DFT results

Q: What does AM05 give for pyrite-type GeN2 (Pa-3) (+1.5% biaxial strain in the (001) plane) (remark: without LO-TO splitting)?
A: The top optical phonon is 986 cm⁻¹.

Q: What does DFT (r2SCAN) give for As1 Sb3 Sn4 Sr2 (Cm, monoclinic) (remark: without LO-TO splitting)?
A: The top optical phonon is 165 cm⁻¹.

Task: estimate the SOGGA11 result for Al6 As1 P5 (P-4m2, tetragonal) (ε_[001] = +0.8%, uniaxial).
Answer: energy relative to the unstrained cell 0.290 meV/atom and uniaxial stress, positive in tension 0.577 GPa

Task: estimate the DFT (r2SCAN) result for Au1 Cu4 In1 (F-43m, cubic) (remark: without LO-TO splitting).
Answer: top optical phonon 313 cm⁻¹

Q: What does hybrid DFT (HSE06) give for Al1 La1 Te2 (Pm, monoclinic) (ε_[001] = -3.6%, uniaxial)?
A: The volume is 28.7 Å³ per atom.

Task: estimate the SCAN0 result for Cu1 Se2 Y1 (C2/m, monoclinic).
Answer: calculated band gap 2.86 eV

Q: What does hybrid DFT (HSE06) give for Al3 Ga3 In1 Sb7 (R3m, rhombohedral)?
A: The calculated smallest direct gap is 0.655 eV.

Task: estimate the BLYP result for Ba2 Cl2 Mg1 Se2 (I4/mmm, tetragonal) (fixed Ba2MgS2Cl2 cell) (remark: without LO-TO splitting).
Answer: top optical phonon 343 cm⁻¹

Experimentally, Cu3N (cubic anti-ReO3, Pm-3m) has a highest zone-centre phonon of 629.1 cm⁻¹ (film, FTIR reflectivity and transmissivity).
Task: estimate the DFT (r2SCAN) result for anti-ReO3 copper nitride ((001) biaxial strain, ε∥ = +2.25%, ε⊥ = 0) (remark: without LO-TO splitting).
Answer: top optical phonon 673 cm⁻¹

Task: estimate the PBEsol+DMFT result for ScNbV2P2 (I4mm).
Answer: largest lasting moment of a d shell in the paramagnet 0.137 μB, largest instantaneous moment of a d shell 1.788 μB and mass enhancement of the quasiparticles 1.159

Task: estimate the PET-OMat-S (machine-learned potential) result for Al1 Hf4 In1 Nb4 (Cmmm, orthorhombic).
Answer: energy of formation -0.14 eV per atom

Task: estimate the r2SCANh result for Ga1 O8 V3 (Cm, monoclinic) (ε_[010] = -2.4%, uniaxial) (remark: doubtful: the cell isn't fully relaxed).
Answer: volume 11.1 Å³ per atom